Ir2 Si2 Th1 in P4/nmm (-1.5% equibiaxial strain in (001)) was studied in SevenNet-0 (machine-learned potential) (remark: without LO-TO splitting), where its highest zone-center phonon equals 392 cm⁻¹.
Cd2 Hg1 S2 Se1 in Imm2 was studied in PBE, where its volume equals 27.8 Å³ per atom.
Within PBE, B4 Cr3 in Immm (+2% equibiaxial strain in (001), other strain components zero) is found to have a mean distance to the nearest neighbour of 1.943 Å, a shortest distance from Cr to its first shell of neighbours of 2.146 Å and a longest distance from Cr to its first shell of neighbours of 2.352 Å.
Within WC, C1 Si3 in P-4m2 (+3.6% equibiaxial strain in (001)) is found to have a density of states within about 0.2 eV of the Fermi level of 0.072 states/eV per atom.
Within PBE+D3(BJ), ordered W0.75Mo0.25S2 in P-6m2 (+1% [1-100] uniaxial strain) (remark: without LO-TO splitting) is found to have a highest zone-center phonon of 465 cm⁻¹.
ordered Li3Cd0.5Zn0.5 in R-3m was studied in MACE-MPA-0 (machine-learned potential), where its shear modulus (Hill average) equals 9.53 GPa, its Young's modulus (Hill average) equals 24.33 GPa, its elastic constant C11 equals 41.72 GPa, its elastic constant C12 equals 9.75 GPa, its elastic constant C13 equals 3.14 GPa and its elastic constant C33 equals 48.10 GPa.
Within PBE, Ta2O5 in Pmmn (-0.5% biaxial strain in the (001) plane) is found to have a longest distance from Ta to its first shell of neighbours of 2.212 Å and a strain normal to the (001) plane of 0.293 %.
Within PBEsol, HfZr2N3 in Cmmm is found to have a density of states within about 0.4 eV of the Fermi level of 0.311 states/eV per atom and an energy relative to the Cmcm order of 1.790 meV/atom.
Within PBE, ordered Sn0.5Si0.5C in P3m1 (-2.4% equibiaxial strain in (0001)) is found to have an electron effective mass of 0.49 electron masses.
Within PBE, tantalum phosphide in P-6m2 (-2.25% equibiaxial strain in (11-20)) is found to have a calculated band gap of 0.00 eV. In the lab, unstrained TaP (I41md) shows a band gap of 0 eV (metallic, no gap).
N2 Ta1 Ti1 in P-6 (+1.5% equibiaxial strain in (0001)) was studied in PBEsol, where its strain normal to the (0001) plane equals -0.650 %.
Within MACE-MPA-0+D3(BJ) (machine-learned potential), PZT 50/50 in Pmm2 is found to have a volume of 14.0 Å³ per atom.
Within PET-OMat-S (machine-learned potential), Zn4SnGeSi2N8 in P1 (-1% biaxial strain in the (001) plane) is found to have a volume of 11.5 Å³ per atom.
germanium was studied in PBE, where its lattice constant a equals 5.761 Å, its density equals 5.046 g/cm³ and its mean distance to the nearest neighbour equals 2.495 Å. As measured, Ge (Fd-3m) has a = 5.66 Å and a density of 5.32 g/cm³ (fcc, 293 K).
Within r2SCAN, Al3 Cd1 in P-6m2 (remark: doubtful) is found to have a density of states within about 0.2 eV of the Fermi level of 0.295 states/eV per atom and a mean Fermi velocity of 11.30 10⁵ m/s.
S2 Se2 Ti1 W1 in P-6m2 was studied in LDA (VWN), where its calculated band gap equals 0.00 eV.